Calculated properties

| Formula | Symmetry | System | Theory | Calculated E_g^dir [eV] | measured |
|---|---|---|---|---|---|
| wurtzite SiC | - | [0001] axis strained uniaxially by +2.4% | DFT (LDA) | 4.155 | unstrained SiC (3C, F-43m): smallest direct gap 6.0 eV (298 K) |
| β-Li3N | - | [1-100] axis strained uniaxially by +3% | HSE06@PBE | 3.302 | - |
| cubic CsCdBr3 | - | - | HSE06@PBE | 2.317 | CsCdBr3 (P63/mmc): optical gap 4.1 eV (experimental value quoted from earlier work) |
| ordered Sc0.25In0.75N | No. 156 | - | GW (G0W0 from PBE) | 1.064 | - |
| niningerite (MgS) | - | - | HSE06@PBE | 4.958 | - |
| 2H-SnS2 | No. 164 | +1.5% biaxial (0001) strain at constant perpendicular cell length | PBE+D3(BJ) | 1.375 | unstrained SnS2 (CdI2 type, P-3m1): smallest direct gap 2.88 eV (single crystal, forbidden direct transitions, optical absorption) |
| rock-salt BaTe | - | [001] axis strained uniaxially by +0.75% | DFT-PBEsol | 1.812 | - |
| GaAlN2 | P4/mmm | -2% uniaxial strain along [001] | DFT (LDA) | 2.049 | - |
| InBN2 | No. 115 | (001) biaxial strain, ε = +0.5% | B3LYP | 2.478 | - |
| BaMg2P2 | No. 164 | - | HSE06@PBE | 2.528 | - |
| rock-salt PbSe | - | [001] axis strained uniaxially by +3% | GW (G0W0 from PBEsol) | 0.638 | unstrained PbSe (rocksalt, Fm-3m): smallest direct gap 0.29 eV (300 K, direct) |
| zircon (ZrSiO4) | - | - | DFT-PBE | 4.837 | - |
| InB3P4 | No. 121 | - | DFT-PBEsol | 0.519 | - |
| Y2O3 | P-3m1 | on the lattice of La2O3 | DFT-HSE06 | 5.015 | unstrained Y2O3 (Ia-3): band gap 5.5 eV |
| CsHgF3 | No. 221 | in the CsCdF3 lattice | HSE06@PBE | 5.493 | - |
| NaCl-type SrO | - | (001) biaxial strain, ε = +0.75% | DFT-PBEsol | 3.270 | unstrained SrO (NaCl structure, Fm-3m): smallest direct gap 5.79 eV (2 K, at X) |
| β-SrCN2 | No. 166 | (0001) biaxial strain, ε = -0.8% | DFT (LDA) | 4.113 | - |
| LiCdP | No. 216 | in the LiZnP lattice | DFT-PBEsol | 1.274 | unstrained LiCdP (half-Heusler, F-43m): band gap 1.3 eV |
| zinc-blende CdSe | No. 216 | (001) biaxial strain, ε = -0.5% | GLLB-SC | 1.444 | unstrained CdSe (sphalerite, F-43m): band gap 1.7 eV (300 K, direct) |
| ferroelectric LiNbO3 | R3c | - | DFT (LDA) | 3.487 | smallest direct gap 4.0 eV (single crystal, 298 K, direct transition) |
| defect chalcopyrite HgAl2S4 | - | - | DFT-r2SCAN | 2.647 | - |
| sphalerite (ZnS) | - | at p = 3 GPa | r²SCAN+D3(BJ) | 2.971 | ZnS (β, F-43m) at ambient pressure: band gap 3.6 eV (0 K) |
| LiZnP | F-43m | - | GW (G0W0 from PBE) | 2.402 | - |
| rock-salt SrSe | - | [110] axis strained uniaxially by -0.8% | revPBE | 2.866 | unstrained SrSe (NaCl structure, Fm-3m): smallest direct gap 4.47 eV (2 K, at X) |